{"compound": "ordered Si₀.₅Sn₀.₅", "space_group": "No. 24", "method": "GW (G₀W₀@PBE)", "theoretical E_g [eV]": 0.59}
{"compound": "Zn₃S₂Te", "space_group": "No. 156", "system": "-1.5% equibiaxial strain in (0001), other strain components zero", "method": "PBEsol0", "theoretical E_g [eV]": 1.84}
{"compound": "MgGeO3", "space_group": "Cmcm", "system": "on the lattice of MgSiO3", "method": "r2SCAN", "theoretical E_g [eV]": 4.94, "lab value": "unstrained MgGeO3 (Pbca): optical gap = 5.68 eV (polycrystal, 295 K, diffuse reflectance)"}
{"compound": "Pd₄S", "space_group": "No. 114", "system": "+2% strain along [110], no Poisson relaxation", "method": "r2SCAN", "theoretical E_g [eV]": 0.00}